Simulation summary

Compound	Symmetry	Case	measured	Method	Remark	Result
RuCoNiSi6	Imm2	-1% biaxial strain in the (001) plane	-	DFT-PBE	-	electronic DOS in a window of about ±0.2 eV centered on the Fermi energy 0.366 states/eV per atom; E_strained − E_unstrained 2.236 meV/atom; mean in-plane stress σ∥ (positive = tensile) -2.556 GPa
Mn3Co3GaGe	P4mm	-	-	DFT-PBEsol	-	electronic DOS in a window of about ±0.2 eV centered on the Fermi energy 0.874 states/eV per atom; spin polarisation near the Fermi level 4.16 %; maximum spin magnetic moment on a single atom 2.168 μ_B
Hf3Zr	Pmm2	+1.2% biaxial strain in the (010) plane	-	DFT-PBEsol	-	electronic DOS in a window of about ±0.2 eV centered on the Fermi energy 0.818 states/eV per atom; Fermi velocity averaged over the Fermi surface 3.358 10⁵ m/s; E_strained − E_unstrained 3.715 meV/atom; mean in-plane stress σ∥ (positive = tensile) 2.311 GPa
TaMoS3Se	P3m1	-	-	PW91	-	electronic DOS in a window of about ±0.2 eV centered on the Fermi energy 0.414 states/eV per atom
InBSeF4	F-43m	-	-	DFT-PBEsol	doubtful	electronic DOS in a window of about ±0.2 eV centered on the Fermi energy 0.087 states/eV per atom
L10 CoPt	P4/mmm	pressure: 1.5 GPa	CoPt (P4/mmm): ordered moment 1.7 μB (for Co, on a powder)	DFT-PBEsol	-	electronic DOS in a window of about ±0.2 eV centered on the Fermi energy 1.100 states/eV per atom; Fermi velocity averaged over the Fermi surface 3.901 10⁵ m/s; spin polarisation near the Fermi level -61.38 %; maximum spin magnetic moment on a single atom 1.810 μ_B; isotropically averaged Drude plasma energy 7.103 eV; intraband plasma frequency ωp (E ∥ ab) 7.322 eV
Ni2NBr	P-4m2	-	-	DFT-PBEsol	-	electronic DOS in a window of about ±0.2 eV centered on the Fermi energy 0.724 states/eV per atom; Fermi velocity averaged over the Fermi surface 2.304 10⁵ m/s
InBNSb	Cm	pressure: 0.5 GPa	-	PBE+D3(BJ)	-	electronic DOS in a window of about ±0.2 eV centered on the Fermi energy 0.334 states/eV per atom; Fermi velocity averaged over the Fermi surface 6.722 10⁵ m/s
CsCl-type FeAl	-	-	ordered moment 0 μB (for Fe)	WC	-	electronic DOS in a window of about ±0.2 eV centered on the Fermi energy 1.062 states/eV per atom; Fermi velocity averaged over the Fermi surface 3.203 10⁵ m/s; spin polarisation near the Fermi level -74.72 %; maximum spin magnetic moment on a single atom 0.726 μ_B
AuCdSb3	I4mm	-	-	DFT-PBE	doubtful	electronic DOS in a window of about ±0.2 eV centered on the Fermi energy 0.495 states/eV per atom
HfFeGe	P-62m	biaxial ε∥ = -2%, (10-10) plane	-	rev-vdW-DF2	-	electronic DOS in a window of about ±0.2 eV centered on the Fermi energy 0.550 states/eV per atom
SnSSe	R3m	at the lattice parameters of WSSe	-	DFT-r2SCAN	-	electronic DOS in a window of about ±0.2 eV centered on the Fermi energy 0.531 states/eV per atom; Fermi velocity averaged over the Fermi surface 7.649 10⁵ m/s